| crystal | space group | case | experimental value | functional | remark | magnetization M [μ_B/atom] |
|---|---|---|---|---|---|---|
| tetragonal CoPd5I2 | I4/mmm, No. 139 | - | - | rVV10 | - | 0.47 |
| orthorhombic IrCo2Ni | Pmmm, No. 47 | - | - | PW91 | not the ground state | 1.09 |
| MnPtSeS3 | - | 2D form | - | WC | - | 0.50 |
| tetragonal BaCuCoAs2 | I-4m2, No. 119 | - | - | PBE | - | 0.18 |
| Co | - | (001) film, about 12 Å thick, with Ni for the outermost Co | - | PW91 | - | 1.36 |
| L12 Pd3Fe | Pm-3m, No. 221 | (111)-oriented surface, slab thickness = 6.6 Å | - | PBEsol | - | 1.05 |
| Ni | Fm-3m | (001) surface, 5.2 Å film | - | PBE | - | 0.70 |
| tetragonal CeRuPO | P4/nmm, No. 129 | - | saturation moment per atom = 0.1075 μB (tetragonal ZrCuSiAs type, single crystal, along c, 2 K, SQUID magnetization) | PBE | - | 0.25 |
| cubic Mn3Ge | Pm-3m, No. 221 | (111)-oriented surface, slab thickness = 10.4 Å | - | PBEsol | doubtful | 1.30 |
| CrMnAs2 | - | (010) film, about 12 Å thick (on the ordered crystal's own axes), with V for the outermost Cr | - | PBEsol | - | 0.79 |
| MnFeGe4 | I422 | (100) surface, 8.9 Å film | - | PBE | - | 0.53 |
| Co2GaAl | - | (110) film, about 8 Å thick, with Zn for the outermost Al | - | PBE | - | 0.10 |
| monoclinic Ca2Ti2MnO8 | C2/m, No. 12 | (110)-oriented surface, slab thickness = 5.2 Å | - | PBEsol | - | 0.23 |
| HfTi2VO8 | Cm | - | - | LDA | - | 0.08 |
| orthorhombic Mn3Co2IrGe6 | Cmmm, No. 65 | - | - | PBEsol | - | 0.44 |
| rhombohedral VCl3 | R-3, No. 148 | - | - | r²SCAN | - | 0.50 |
| CoCu2 | - | thin (0001)-oriented layer, ≈13-Å-thick layer, film plane {111} in the underlying cubic frame, outermost Cu exchanged for Mg | - | LDA | - | 0.41 |
| rutile MnF2 | P42/mnm | (001) surface, 9.9 Å film | - | PBEsol+U | not the ground state | 1.67 |
| orthorhombic CoFe | Cmmm, No. 65 | (100)-oriented surface, slab thickness = 8.3 Å | - | PBE | - | 2.21 |
| 2H-VS2 | - | 2D form, 4L | - | r²SCAN | - | 0.32 |
| rhombohedral Mn2Fe3Co3 | R-3m, No. 166 | - | - | r²SCAN | - | 2.36 |
| cubic FeCo3 | Pm-3m, No. 221 | - | - | PBEsol | - | 1.78 |
| hexagonal RhCo | P-6m2, No. 187 | - | - | vdW-DF-cx | - | 1.08 |
| monoclinic RuCoSi2 | P2_1, No. 4 | (001)-oriented surface, slab thickness = 13.7 Å | - | PBEsol | - | 0.06 |